DFT results

Sb2SrZn2 (No. 164) was studied in PW91, where its calculated VBM–CBM gap equals 0.00 eV. Experimentally, it has a band gap of 0.27 eV (polycrystal, thermal gap from the Seebeck maximum). Within r²SCAN, Tl (P63/mmc) is found to have an electronic DOS in a window of about ±0.2 eV centered on the Fermi energy of 0.412 states/eV per atom and a mean magnitude of the group velocity on the Fermi surface of 11.35 10⁵ m/s.